Simulation summary

Cr2FeRuN [P4/mmm]
functional: GGA-PBEsol
bulk modulus K: 317 GPa

SnCu3O4 [P3m1]
functional: GGA-PBEsol
remark: doubtful
ΔHf: -0.59 eV/atom

InGaN2 [P3m1], under biaxial strain of -1.5% in the (11-20) plane
functional: PBE0@PBE
theoretical Eg (direct): 1.782 eV
experimental value: In0.5Ga0.5N (alloy, wurtzite, P63mc): band gap 1.75 eV (film, 295 K, optical absorption)

CaCeCuO4 [Aem2], under biaxial strain of -0.5% in the (001) plane
functional: DFT-LDA
density of states N(E) averaged over approximately EF ± 0.4 eV: 0.363 states/eV per atom
E(ε) − E(0): 0.529 meV atom⁻¹
mean in-plane stress (negative in compression): -1.173 GPa

CaMg2Bi2 [P-3m1]
functional: DFT-LDA
G_VRH: 26.41 GPa
Young's modulus (Voigt–Reuss–Hill average): 65.54 GPa
C11: 80.03 GPa
C12: 29.67 GPa
C13: 23.41 GPa

SrCaHf2O6 [I-42m], under biaxial strain of -3.6% in the (001) plane
functional: GLLB-SC
theoretical Eg (direct): 7.282 eV

CuPt-ordered In2PAs
functional: PET-MAD-S 1.6 (machine-learned potential)
average volume per atom: 27.0 Å3/atom

HfSnO4 [P2/c]
functional: GGA-PBEsol
average volume per atom: 13.8 Å3/atom

CdHgSeTe [P3m1]
functional: GGA-PBE
average volume per atom: 33.4 Å3/atom

SnPtS4 [C2/m], under biaxial strain of +2% in the (100) plane
functional: GW (G0W0@PBE)
theoretical VBM–CBM gap: 1.07 eV

Cs4ClBr3 [Cmmm], under biaxial strain of -1% in the (001) plane
functional: GGA-PBE
longest center-to-vertex distance in the Cl coordination polyhedron: 3.693 Å
εzz (z normal to the (001) plane): 0.384 %

ScHfCo4 [F-43m]
functional: GGA-PBEsol
average volume per atom: 12.8 Å3/atom

fcc iron
functional: r2SCAN meta-GGA
remark: not the ground state; doubtful
average volume per atom: 12.1 Å3/atom
experimental value: volume 11.58 Å³/atom (diffraction)

Ti2SiGe [P2/m], -1.2% uniaxial strain along [100]
functional: GGA-PBE
a-axis length: 2.840 Å
lattice constant b: 3.805 Å
lattice parameter c: 5.762 Å
volumetric mass density: 5.320 g cm⁻³
mean distance to the closest neighbouring atom: 2.625 Å
shortest Si–neighbor distance in the first coordination shell: 2.605 Å

V2TaNbO8 [Immm], magnetic moments reversed on every other (110) plane
functional: GGA-PBE
volumetric mass density: 6.235 g cm⁻³
mean distance to the closest neighbouring atom: 2.001 Å

Fe2V2O7 [Fdd2]
functional: PBE+U
largest on-site spin moment: 3.720 μB

Mg2ZnO3 [Immm], under biaxial strain of +2% in the (010) plane
functional: GGA-PBE
longest center-to-vertex distance in the O coordination polyhedron: 2.217 Å
εzz (z normal to the (010) plane): -1.601 %

In2Bi [P6/mmm]
functional: WC+SOC
remark: doubtful
density of states N(E) averaged over approximately EF ± 0.2 eV: 0.422 states/eV per atom

rhombohedral aluminum carbide, +4.5% biaxial strain parallel to (0001), zero out-of-plane strain
functional: PET-MAD-S 1.6+D3(BJ) (machine-learned potential)
min. optical phonon freq. at Γ (imag. as negative): 174.5 cm-1

hcp silver [P63/mmc], under biaxial strain of +1.5% in the (11-20) plane
functional: GGA-PBEsol
remark: doubtful
E(ε) − E(0): 3.073 meV atom⁻¹

NbWS4, two-dimensional (2D) nanosheet
functional: RPBE
density of states N(E) averaged over approximately EF ± 0.2 eV: 0.451 states/eV per atom

MnFePtNi [Pmm2], under biaxial strain of +1% in the (010) plane
functional: GGA-PBE
remark: doubtful
longest center-to-vertex distance in the Ni coordination polyhedron: 2.783 Å
εzz (z normal to the (010) plane): -1.219 %

CSi3O8 [P3m1]
functional: MACE-MPA-0+D3(BJ) (machine-learned potential)
average volume per atom: 15.2 Å3/atom

Al4AsP3 [P-43m], +1.5% biaxial strain in the (111) plane, other dimensions held
functional: PBE0
theoretical VBM–CBM gap: 2.65 eV

WMoS2Se2 [P-6m2], uniaxial strain ∥ [1-100]: -0.5%
functional: PET-OMat-S+D3(BJ) (machine-learned potential)
E(ε) − E(0): 0.279 meV atom⁻¹
uniaxial stress (tension positive): -0.959 GPa

Li6ZnS4 [P63mc]
functional: GGA-PBEsol
remark: without LO-TO splitting
ω_max(Γ): 463 cm-1

LaGdO3 [P3m1]
functional: GGA-PBE
magnetic moment per atom: 1.40 Bohr magnetons per atom

HfSnSi4Ge6 [C222]
functional: DFT-LDA
average volume per atom: 23.1 Å3/atom

MnCoNi6 [R-3m], at 16 GPa
functional: PET-OMat-S (machine-learned potential)
average volume per atom: 10.2 Å3/atom

Sb3Ga4As7 [R3m]
functional: GGA-PBE
remark: doubtful: the cells may differ in a second way, such as a distortion that only some of them made, so their differences needn't come from the stated change
ΔHf: -0.11 eV/atom

InBNSb [P3m1]
functional: r2SCAN+SOC
density of states N(E) averaged over approximately EF ± 0.2 eV: 0.111 states/eV per atom

Ge11Sn [Cm]
functional: r2SCAN meta-GGA
ΔHf: 0.02 eV/atom